r²SCAN run on La2Hg3O6 (R-3c, rhombohedral) finished: volume = 23.6 Å³/atom
HSE06 run on double perovskite strontium magnesium tungstate (I4/m, tetragonal) finished: volume = 12.3 Å³/atom
r²SCAN+rVV10 run on Ag3InBi2 (Cmcm, orthorhombic) finished: volume = 24.3 Å³/atom
r²SCAN run on Pr2ErSi2 (P4/mbm, tetragonal) finished: volume = 25.8 Å³/atom
r²SCAN run on Y2Co12P7 (P-6, hexagonal) finished: volume = 11.9 Å³/atom
B3LYP run on Y8V7MoO32 (I-4, tetragonal) finished: volume = 12.2 Å³/atom
HSE06+D3 run on γ-GaSe (R3m) finished: volume = 23.7 Å³/atom; vs measured: GaSe (P63/mmc): volume = 24.24 Å³/atom (diffraction)
r²SCAN run on ordered CuAlTe0.5S1.5 (C2, monoclinic) finished: volume = 20.4 Å³/atom
r²SCAN run on Ta5VC6 (C2/m, monoclinic) finished: volume = 10.9 Å³/atom
r²SCAN run on LaNi2Rh3 (P6/mmm, hexagonal) finished: volume = 16.0 Å³/atom
r²SCAN run on Ca3Hf2O7 (Ccce, orthorhombic) finished: volume = 13.5 Å³/atom
r²SCAN run on Sr2GeN2 (P4_2/mbc, tetragonal) finished: volume = 18.6 Å³/atom; vs measured: volume = 18.74 Å³/atom (diffraction)